LDA gives a two-dimensional crystal of MoSTe (space group #156) (thickness 1 layer) (remark: doubtful) an EA of 4.98 eV.
SevenNet-0 (machine-learned potential) predicts that CrTaN$_{2}$ (space group #174) has a Hill shear modulus of 38.98 GPa, a Young's modulus (Voigt–Reuss–Hill average) of 109.2 GPa, an elastic stiffness constant C$_{11}$ of 250.8 GPa, an elastic stiffness constant C$_{12}$ of 193.5 GPa, an elastic stiffness constant C$_{13}$ of 95.42 GPa and an elastic stiffness constant C$_{33}$ of 387.6 GPa.
PBE+D2 predicts that a neutral Si vacancy (VSi) (site 1 of 2) in ordered Ge$_{1.5}$Si$_{1.5}$N$_{4}$ (space group #5) (supercell of 28 atoms) has a theoretical maximum gap around the Fermi energy of 2.112 eV and a theoretical E$_{LUMO}$ − E$_{HOMO}$ of 0.038 eV.
PBE+D3(BJ) predicts that PbCdI4 (space group P2/m) has a compression modulus of 15 GPa.
PBEsol predicts that RuSi (space group #166) (remark: doubtful) has a free-carrier plasma energy averaged over all directions of 5.789 eV, an ab-plane unscreened plasma frequency of 5.797 eV and a Drude plasma frequency for light polarized along c of 5.772 eV.
PBE+D3(BJ) predicts that a sheet of As2Se3 (space group P21/c) (1 layer) has an EA of 3.79 eV.
PBEsol predicts that a Ge-for-P substitution (GeP) in Al$_{2}$NP (space group #160) (substituted fraction x = 1/7) (remark: doubtful) has a substitution energy of 2.02 eV.
PBE gives the (100) PdPtSi$_{2}$ surface (space group #31) (3.6 Å thick film) a WF of 4.90 eV.
PBE predicts that ZrS (space group #129) has a density of electronic states g(E) within roughly 0.2 eV on either side of the Fermi level of 0.646 states/eV per atom.
PBEsol gives Pb$_{2}$CdCl$_{6}$ (space group #162) (remark: doubtful) a ⟨ε$_{∞}$⟩ of 4.428 and an orientationally averaged refractive index in the long-wavelength limit of 2.104.
PBE gives KEuAu2Al2 (space group Cm) a closest atom–atom distance of 2.597 angstrom.
PBEsol gives a neutral H vacancy (VH) (next to 1 F) in H$_{4}$PF (space group #186) (supercell of 36 atoms) a total spin moment per cell of 1 Bohr magnetons.
HSE06 predicts that the (0001) surface of hexagonal Na3Bi (space group P63/mmc) (19.3 Å film) has an IP of 3.14 eV.
revPBE+D3(BJ) gives a neutral Al vacancy (site 2 of 3) in GaAlAs2 (space group P1) (24-atom cell, from the pure elements) (remark: doubtful: it includes the strain energy of another functional's geometry) a formation energy of 3.89 eV.
rev-vdW-DF2 gives Zn$_{2}$MgCdTe$_{4}$ (space group #6) (remark: doubtful: it includes the strain energy of another functional's geometry) a formation energy from the elements of -0.50 eV atom⁻¹.
PBE gives TiMoAl6 (space group C2/m) a density of electronic states g(E) within roughly 0.4 eV on either side of the Fermi level of 0.308 states/eV per atom.
r2SCAN gives a neutral Ti-on-Hf antisite (TiHf) in ordered Hf$_{0.2}$Ti$_{0.8}$N (space group #166) (40-atom cell, μ$_{i}$ = μ$_{i}$(pure element)) (remark: doubtful) a formation energy of -0.33 eV.
PBEsol predicts that VTaO$_{5}$ (space group #10) has a V/N of 12.4 Å^3/atom. Experimentally, VTaO5 (Pnma) has a volume of 16.19 Å³/atom (diffraction).
MACE-MPA-0+D3(BJ) (machine-learned potential) predicts that Al4AsP3O16 (space group I-4) has a formation energy from the elements of -2.65 eV atom⁻¹.
optB88-vdW predicts that a neutral Cu interstitial in Ba3HfTi2O9 (space group Cmm2) (30-atom cell, from the pure elements) (remark: doubtful: it includes the strain energy of another functional's geometry) has a formation energy of 5.51 eV.
PBE predicts that the (110) Cs$_{2}$SiF$_{6}$ surface (space group #225) (12.5 Å thick film) (remark: doubtful: it includes the strain energy of another functional's geometry) has a surface energy per unit area of 0.14 J/m^2.
r2SCAN gives the (100) ordered Cd$_{0.8}$Hg$_{0.2}$Te surface (space group #44) (9.2 Å thick film) an IP of 5.44 eV.
PET-OMAD-S+D3(BJ) (machine-learned potential) predicts that the (11$\bar{2}$0) ZnHgMgS$_{3}$ surface (space group #156) (6.0 Å thick film) has a surface energy per unit area of 0.68 J/m^2.
PBEsol gives the (010) surface of Ca2PbO4 (space group Pbam) (14.6 Å film) an EA of 3.51 eV.